Simulation summary

Calculations on an Al-for-Re substitution in orthorhombic K₄Re₂OCl₁₀ (space group Fmmm, orthorhombic) (1-in-4 replacement) with GGA-PBEsol (remark: not the ground state) yield an a of 9.988 angstrom, a unit-cell edge length b of 9.948 angstrom, a cell parameter along the c axis of 17.41 angstrom, a ⟨d_NN⟩ at the dopant site of 2.025 angstrom and an atomic volume change ΔΩ/Ω_0 of 0.211 %.

With GGA-PBEsol, we obtain for Hf5Ga2C3 (space group P-1) an a of 3.262 angstrom, a unit-cell edge length b of 3.262 angstrom and a cell parameter along the c axis of 16.61 angstrom.

With r²SCAN, we obtain for trigonal RbLiSnF₆ (space group P312, trigonal) an a of 5.341 angstrom, a cell parameter along the c axis of 6.132 angstrom, a mass per unit volume of 3.564 g/cm³, a mean nearest-neighbour distance of 2.076 angstrom and a separation of the closest pair of atoms of 1.976 angstrom.

With r²SCAN, we obtain for B substituting for N in PdCu3N (space group Pm-3m) (1 in 7) an a of 3.852 angstrom, a mean dopant–neighbour distance over the 6 closest atoms of 1.954 angstrom and an atomic volume change ΔΩ/Ω_0 of 0.636 %.

With r²SCAN, we obtain for As substituting for P (site 2 of 2) in Ga3Al2P3Sb2 (space group Cm) (1 in 9) an a of 7.011 angstrom, a unit-cell edge length b of 20.38 angstrom, a cell parameter along the c axis of 4.061 angstrom, a mean dopant–neighbour distance over the 4 closest atoms of 2.475 angstrom and an atomic volume change ΔΩ/Ω_0 of 0.736 %.

Calculations on tetragonal Mn₂IrCo₂NiGa₂ (space group P4̄m2, tetragonal) with r²SCAN yield an a of 4.124 angstrom and a cell parameter along the c axis of 5.813 angstrom.

Calculations on a Br-for-O substitution (6-fold site) in cubic Sr₆HfO₈ (space group Fm3̄m, cubic) (6.25% Br doping) with GGA-PBEsol yield an a of 10.23 angstrom, a mean dopant–neighbour distance over the 6 closest atoms of 2.759 angstrom and an atomic volume change ΔΩ/Ω_0 of 5.048 %.

With r²SCAN, we obtain for rhombohedral Na₂TlSbI₆ (space group R3, rhombohedral) an a of 8.054 angstrom and a cell parameter along the c axis of 22.25 angstrom.

With r²SCAN, we obtain for CaMgCu (space group P4/nmm) an a of 4.270 angstrom and a cell parameter along the c axis of 7.592 angstrom.

Calculations on BaB2VO6 (space group R-3) with r²SCAN yield an a of 5.020 angstrom and a cell parameter along the c axis of 16.20 angstrom.

With r²SCAN, we obtain for a Bi-for-Sb substitution in tetragonal HfTiSb (space group P4/nmm, tetragonal) (1-in-8 replacement) an a of 3.921 angstrom, a cell parameter along the c axis of 7.889 angstrom, a mean dopant–neighbour distance over the 9 closest atoms of 2.913 angstrom and an atomic volume change ΔΩ/Ω_0 of 0.757 %.

With r²SCAN, we obtain for a Cu-for-Ag substitution (site 3 of 3) in tetragonal ZrAg₅ (space group P4/mmm, tetragonal) (1-in-20 replacement) an a of 2.982 angstrom, a cell parameter along the c axis of 12.07 angstrom, a mean dopant–neighbour distance over the 12 closest atoms of 2.916 angstrom and an atomic volume change ΔΩ/Ω_0 of -1.168 %.

Calculations on monoclinic YSeO₃F (space group P2₁/c, monoclinic) with HSE yield an a of 6.584 angstrom, a unit-cell edge length b of 6.958 angstrom, a cell parameter along the c axis of 7.224 angstrom and a cell angle beta (conventional cell) of 98.54 °. Experimentally, it has a = 6.577, b = 6.897, c = 7.173 Å (on the paper's own axes).

With r²SCAN, we obtain for LiBaAs (space group P-6m2) an a of 4.527 angstrom and a cell parameter along the c axis of 4.596 angstrom.

Calculations on P substituting for C (site 2 of 8) in Ta5Ti3C8 (space group R3m) (4.17% P) with r²SCAN yield an a of 3.146 angstrom, a cell parameter along the c axis of 61.46 angstrom, a mean dopant–neighbour distance over the 6 closest atoms of 2.392 angstrom and an atomic volume change ΔΩ/Ω_0 of 1.891 %.

With r²SCAN, we obtain for NiAgAl3 (space group R3m) an a of 2.830 angstrom and a cell parameter along the c axis of 32.22 angstrom.

Calculations on Si substituting for Al (site 3 of 3) in GaAlAs2 (space group P3m1) (1 in 9) with r²SCAN yield an a of 4.007 angstrom, a cell parameter along the c axis of 19.70 angstrom, a mean dopant–neighbour distance over the 4 closest atoms of 2.422 angstrom and an atomic volume change ΔΩ/Ω_0 of 0.043 %.

With r²SCAN, we obtain for Ga substituting for Ge (8-fold site) in PdNiGe2 (space group P21/m) (12.5% Ga) an a of 5.586 angstrom, a unit-cell edge length b of 3.460 angstrom, a cell parameter along the c axis of 6.080 angstrom, a mean dopant–neighbour distance over the 8 closest atoms of 2.601 angstrom and an atomic volume change ΔΩ/Ω_0 of -0.395 %.

Calculations on orthorhombic PuCoC₂ (space group Amm2, orthorhombic) with GGA-PBEsol yield an a of 3.558 angstrom, a unit-cell edge length b of 4.488 angstrom, a cell parameter along the c axis of 5.867 angstrom, a mass per unit volume of 11.59 g/cm³, a mean nearest-neighbour distance of 1.832 angstrom and a separation of the closest pair of atoms of 1.403 angstrom.

With r²SCAN, we obtain for a Co-for-Fe substitution (8-fold site) in hexagonal Fe₅Ge₃ (space group P6₃/mcm, hexagonal) (1-in-20 replacement) an a of 6.992 angstrom, a cell parameter along the c axis of 4.806 angstrom, a mean dopant–neighbour distance over the 8 closest atoms of 2.437 angstrom and an atomic volume change ΔΩ/Ω_0 of -1.433 %.

With r²SCAN, we obtain for hexagonal Cr₄ZnC₂P (space group P6̄m2, hexagonal) an a of 2.891 angstrom and a cell parameter along the c axis of 11.74 angstrom.

With r²SCAN, we obtain for rhombohedral Zr₈C₃N₄O (space group R3̄m, rhombohedral) an a of 6.562 angstrom and a cell parameter along the c axis of 16.02 angstrom.

Calculations on monoclinic GeO₂ (space group C2/m, monoclinic) with r²SCAN yield an a of 13.67 angstrom, a unit-cell edge length b of 2.876 angstrom, a cell parameter along the c axis of 4.495 angstrom, a mass per unit volume of 5.905 g/cm³, a mean nearest-neighbour distance of 1.889 angstrom and a cell angle beta (conventional cell) of 92.64 °. In the lab, GeO2 (phase not stated) shows a density of 4.25 g/cm³.

With GGA-PBEsol, we obtain for CaH12O6Cl2 (space group P321) an a of 7.756 angstrom and a cell parameter along the c axis of 3.901 angstrom. Experiment gives it a = 7.86 Å.